Computed values

Crystal & Symmetry & System & Functional & Remark & Result & experiment \\
\hline
chalcopyrite BeGeP$_2$ & - & - & DFT (r2SCAN) & - & maximum directional lattice thermal conductivity at 300 K from the Boltzmann transport equation with r2SCAN 70.09 W m⁻¹ K⁻¹ & - \\
hexagonal intermetallic PdBi & P6$_3$/mmc, no. 194 & - & DFT (r2SCAN) & - & plasma energy ħω_p (r2SCAN) 7.05 eV; r2SCAN resistivity of a square wire of width 8 nm at 300 K 23.4 μΩ·cm; electrical resistivity due to phonon scattering at 77 K, calculated with Ziman's formula and the r2SCAN functional 2.48 μΩ·cm; electron transport lifetime τ$_{tr}$ at 300 K (Drude model, r2SCAN) 8.8 fs; phonon-limited temperature coefficient of resistivity α (r2SCAN, 300 K) 0.341 % per K; ratio of the resistivity along the least conductive direction to that along the most conductive 1.28 & - \\
tetragonal HgCuAgGeTe$_4$ & I-4, no. 82 & temperature: 300 & hybrid DFT (HSE06) & - & largest principal value of the lattice thermal conductivity tensor at 300 K (HSE06, phonon BTE) 1.54 W m⁻¹ K⁻¹; κ$_L$,avg (300 K, isotopically pure, BTE, HSE06) 1.53 W m⁻¹ K⁻¹; fractional four-phonon scattering rate Γ$_4$/Γ$_{tot}$ of heat-carrying phonons at 300 K from the HSE06 Boltzmann transport equation (BTE) 20.0 %; thermal-conductivity-weighted median phonon mean free path at 300 K from HSE06 BTE calculations 96.6 nm; lattice thermal conductivity along the a axis at 300 K from the Boltzmann transport equation with HSE06 1.54 W m⁻¹ K⁻¹; b-axis lattice thermal conductivity at 300 K (HSE06, phonon BTE) 1.54 W m⁻¹ K⁻¹ & - \\
orthorhombic Nb$_3$B$_4$ (niobium boride) & Immm, no. 71 & (015) facet & DFT (r2SCAN) & - & WF 4.49 eV & Nb3B4 (Immm): work function = 3.89 eV (298 K) \\
cubic intermetallic Y$_4$Mg$_3$Sn & Im-3m, no. 229 & - & DFT (r2SCAN) & - & shear elastic modulus 31 GPa; tensile modulus 79 GPa & - \\
monoclinic titanium trisulphide & P2$_1$/m, no. 11 & temperature: 300 & Boltzmann equation in the hybrid HSE06+D3 & - & average lattice thermal conductivity at 300 K from the Boltzmann transport equation (HSE06) 11.02 W m⁻¹ K⁻¹; κ$_L$ along the lowest-κ direction at 300 K (HSE06, BTE) 2.35 W m⁻¹ K⁻¹; ratio of largest to smallest principal lattice thermal conductivity at 300 K from the phonon Boltzmann equation at the HSE06 level 8.27; HSE06-BTE average phonon linewidth normalized by frequency at 300 K 1.73 %; wave-like tunneling fraction of κ$_L$ at 300 K from the Boltzmann transport equation with HSE06 1.52 % & thermal conductivity = 3.7 W/(m K) (polycrystal, 95% dense, 325 K, laser flash diffusivity) \\
alpha-zirconium tungstate & - & - & r2SCANh, of the electrons alone, at long wavelengths & - & optical anisotropy Δn 0.000; optical refractive index 1.802 & - \\
monoclinic KTa$_2$Se$_4$ (potassium tantalum selenide) & Pm, no. 6 & - & DFT (PBEsol) & - & net magnetic moment μ 0.00 μB/atom & - \\
trigonal Ho$_2$CF$_2$ & P-3m1, no. 164 & - & HSE06+D3 & - & theoretical density 9.03 g/cm^3; signed distance to the hull of all other phases (positive above) -97 meV per atom & - \\
rhombohedral Er$_2$CTe & R-3m, no. 166 & - & r2SCAN+rVV10 & - & shear elastic modulus 67 GPa; tensile modulus 164 GPa & - \\
tetragonal intermetallic MnCoSn$_4$ & I4/m, no. 87 & - & DFT (r2SCAN) & - & heat of formation 0.07 eV per atom & - \\
rhombohedral silicon monotelluride & R3m, no. 160 & temperature: 300 & r2SCAN+rVV10 & - & 4-phonon to total scattering rate ratio for heat-carrying modes (phonon BTE, r2SCAN, 300 K) 10.9 %; phonon mean free path at 50% cumulative lattice thermal conductivity at 300 K (BTE, r2SCAN) 25.2 nm & - \\
BaY2Si3O10 & P21/m & - & DFT (r2SCAN) & - & heat of formation -3.44 eV per atom & - \\
tetragonal Zr$_6$CN$_2$ & P4$_2$/mnm, no. 136 & - & DFT (r2SCAN) & - & compression modulus 177 GPa & - \\
tetragonal intermetallic Li$_3$Ag$_2$ & P4/mmm, no. 123 & - & r2SCAN+rVV10 & - & theoretical bandgap energy 0.00 eV & - \\
tetragonal ordered Mg$_{0.25}$Zn$_{0.75}$Te & I-42m, no. 121 & - & HSEsol & - & theoretical bandgap energy 2.38 eV & Mg0.25Zn0.75Te (alloy, F-43m): band gap = 2.4 eV (UV-vis-NIR transmittance) \\
Sb3AsTe6 & Cm & - & r2SCAN+D4 & - & shear elastic modulus 18 GPa; tensile modulus 45 GPa & - \\
orthorhombic intermetallic Sc$_6$Ni$_2$Pd & Immm, no. 71 & - & r2SCAN, from the optical spectrum & - & Drude plasma frequency 1.96 eV & - \\
orthorhombic MnV$_2$O$_5$ (manganese vanadium oxide) & Cmcm, no. 63 & - & r2SCAN+U & - & heat of formation -2.38 eV per atom & - \\
tetragonal intermetallic RuCu$_2$Zn$_5$ & I4/mmm, no. 139 & - & DFT (r2SCAN) & - & ρ(300 K) 21.6 μΩ·cm & - \\
tetragonal manganese orthoarsenate & I-4, no. 82 & - & r2SCAN+U & - & V/N 12.4 Å^3/atom & Mn3(AsO4)2 (P21/c): volume = 13.01 Å³/atom (293 K, diffraction) \\
rhombohedral ScSbTe$_3$ & R3m, no. 160 & - & r2SCAN+rVV10 & without LO-TO splitting & top zone-centre optical mode 241 cm⁻¹ & - \\
cubic Zn$_4$OSe$_3$ & P-43m, no. 215 & temperature: 300, carriers: holes, doping: 19 & DFT (r2SCAN) & - & dimensionless figure of merit at 300 K, optimized over hole concentration, for an assumed phonon thermal conductivity 0.29 & - \\
rhombohedral ordered Hg$_{0.2}$Cd$_{0.8}$S & R3m, no. 160 & (11-26) facet & r2SCAN+rVV10 & perhaps lowered by a distortion & γ$_{surf}$ 0.70 J/m^2 & - \\